MoP (space group P6̄m2), pressurized to 6 GPa by AM05 -> V/N 13.7 A^3/atom [observed: MoP (P-6m2) at ambient pressure: volume = 14.35 Å³/atom (diffraction)]
SrAu₂Si₂ (space group I4/mmm) by LAK -> V/N 20.5 A^3/atom [observed: volume = 19.36 Å³/atom (diffraction)]
YAg₂Sn (space group Fm3̄m) by PET-OMAD-S (machine-learned potential) -> V/N 20.6 A^3/atom
HfAlCN (space group P3m1) by r2SCAN+D3(BJ)-ATM -> V/N 11.1 A^3/atom
ordered Zn₀.₅Hg₀.₅Se (space group P3m1) by r²SCAN -> V/N 26.0 A^3/atom
Mg2Si (space group Fm-3m), -1.5% uniaxial strain along [110] by PBEsol -> V/N 20.8 A^3/atom [observed: unstrained Mg2Si (Fm-3m): volume = 21.34 Å³/atom (diffraction)]
antifluorite Li₂Se (space group Fm3̄m), under uniaxial strain of +1.6% in the [001] direction by PBEsol -> V/N 17.7 A^3/atom [observed: unstrained Li2Se (Fm-3m): volume = 18.05 Å³/atom (diffraction)]
O3-NaScO₂, +1% biaxial strain parallel to (0001) by r²SCAN -> V/N 11.9 A^3/atom [observed: unstrained NaScO2 (R-3m): volume = 11.77 Å³/atom (diffraction)]
gamma-TiAl (space group P4/mmm), pressurized to 15 GPa by vdW-DF-cx -> V/N 14.3 A^3/atom
hcp Zn (space group P6₃/mmc), +4.5% biaxial strain parallel to (112̄0) by PBEsol -> V/N 15.3 A^3/atom [observed: unstrained Zn (P63/mmc): volume = 15.21 Å³/atom (diffraction)]
LaAl2As2 (space group P-3m1) by r²SCAN -> V/N 22.7 A^3/atom
L10 NiCu (space group P4/mmm) by AM05 -> V/N 10.8 A^3/atom
D022 VAl3 (space group I4/mmm), +1.5% uniaxial strain along [110] by PET-OMAD-S (machine-learned potential) -> V/N 14.6 A^3/atom
BN (space group F-43m) by PBE+D3(BJ) -> V/N 5.9 A^3/atom [observed: volume = 5.91 Å³/atom (diffraction)]
AlB2-type ScB₂ by PBEsol -> V/N 9.8 A^3/atom [observed: volume = 10.08 Å³/atom (diffraction)]
PtAg₂ (space group P3̄m1) by r²SCAN -> V/N 16.3 A^3/atom
YGa₂ (space group P6/mmm) by PET-OMAD-S (machine-learned potential) -> V/N 20.2 A^3/atom [observed: volume = 21.10 Å³/atom (diffraction)]
cubic Laves phase CaNi₂ by PBE -> V/N 15.6 A^3/atom
Al4AsP3 (space group P-43m) by GFN1-xTB (tight binding) -> V/N 21.4 A^3/atom
La₃PbTe₄ (space group Pm3̄m) by LDA -> V/N 32.4 A^3/atom
B2 CoAl (space group Pm3̄m), -0.8% biaxial strain parallel to (001) by PET-OMat-S (machine-learned potential) -> V/N 11.5 A^3/atom
BaScGeH (space group P-6m2) by LDA -> V/N 21.2 A^3/atom
CoCuAg₂ (space group Fm3̄m) by PET-OMat-S (machine-learned potential) -> V/N 14.7 A^3/atom
hexagonal ReB2 (space group P63/mmc) by PET-OMat-S (machine-learned potential) -> V/N 9.2 A^3/atom [observed: volume = 9.08 Å³/atom (diffraction)]
zinc blende GaAs (space group F4̄3m) by PET-OMat-S (machine-learned potential) -> V/N 23.8 A^3/atom [observed: volume = 22.59 Å³/atom (diffraction)]
Au (space group Fm3̄m), pressurized to 3 GPa by LDA -> V/N 16.3 A^3/atom [observed: Au (Fm-3m) at ambient pressure: volume = 16.96 Å³/atom (diffraction)]
PdTe₂ (space group P3̄m1), pressurized to 1 GPa by SevenNet-0 (machine-learned potential) -> V/N 25.1 A^3/atom [observed: PdTe2 (P-3m1) at ambient pressure: volume = 23.90 Å³/atom (113 K, diffraction)]
Li3Sb (space group Fm-3m), -1.6% biaxial strain in the (001) plane by r²SCAN -> V/N 17.2 A^3/atom [observed: unstrained Li3Sb (Fm-3m): volume = 17.75 Å³/atom (diffraction)]
CsAu (space group Pm3̄m), under uniaxial strain of -3.6% in the [001] direction by PBEsol -> V/N 35.8 A^3/atom [observed: unstrained CsAu (Pm-3m): volume = 38.60 Å³/atom (293 K, diffraction)]
zinc blende AlAs, +1.5% biaxial strain parallel to (110) by CHGNet 0.3.0 (machine-learned potential) -> V/N 23.7 A^3/atom [observed: unstrained AlAs (F-43m): volume = 22.67 Å³/atom (diffraction)]
inverse perovskite La₃InN by PET-OMat-S (machine-learned potential) -> V/N 27.2 A^3/atom [observed: volume = 26.96 Å³/atom (diffraction)]
antifluorite Rb₂Te (space group Fm3̄m) by PBE -> V/N 53.0 A^3/atom